Simulation summary

PET-OMAD-S (machine-learned potential) run on monoclinic TaVO5 (tantalum vanadium oxide) (P2_1/m), biaxially strained by -1% in the (100) plane finished: mean atomic volume = 12.7 Å^3/atom [lab value: unstrained TaVO5 (Pnma): volume = 16.19 Å³/atom (diffraction)]
PBEsol run on orthorhombic ordered In0.5Ga0.5N (Pmmn) finished: mean atomic volume = 12.9 Å^3/atom
PBEsol run on spinel ZnFe2O4, spin-unpolarized finished: mean atomic volume = 9.4 Å^3/atom [lab value: ZnFe2O4 (Fd-3m): volume = 10.74 Å³/atom (diffraction)]
PET-OMAD-S (machine-learned potential) run on tetragonal SrAl2PbO6 (strontium aluminum lead oxide) (P4/mmm), external pressure of 16 GPa finished: mean atomic volume = 9.8 Å^3/atom
PBEsol run on monoclinic ordered Hf0.25Zr0.25Ti0.5GeSi (C2), uniaxial [100] strain of +1.2% finished: mean atomic volume = 15.9 Å^3/atom
PBE run on rhombohedral Ga5AlAs6 (gallium aluminum arsenide) (R3), biaxially strained by +2.4% in the (0001) plane finished: mean atomic volume = 24.9 Å^3/atom
WC run on cubic KBH4 (F-43m), +1% uniaxial strain along [110] finished: mean atomic volume = 11.7 Å^3/atom [lab value: unstrained KBH4 (P42/nmc): volume = 12.01 Å³/atom (diffraction)]
EAM (force field) run on TaW (Cmmm), -1.5% uniaxial strain along [001] finished: mean atomic volume = 16.7 Å^3/atom